C7H7ClO4 (P-1): calculated and measured properties

### Volume
| source | value | notes |
|---|---|---|
| measured | 10.36 Å³/atom | 120 K, diffraction |
| PET-MAD-S 1.6+D3(BJ) (machine-learned potential) | 10.03 Å³/atom | calculated |
| HSE06+D3 | 10.28 Å³/atom | calculated |
| r2SCAN+D3(BJ) | 9.977 Å³/atom | calculated |
| SevenNet-0+D3(BJ) (machine-learned potential) | 10.52 Å³/atom | calculated |
| PET-OMat-S+D3(BJ) (machine-learned potential) | 10.07 Å³/atom | calculated |
| rVV10 | 10.04 Å³/atom | calculated |
| HSE06+D3(BJ) | 10.37 Å³/atom | calculated |
| r2SCAN+rVV10 | 9.81 Å³/atom | calculated |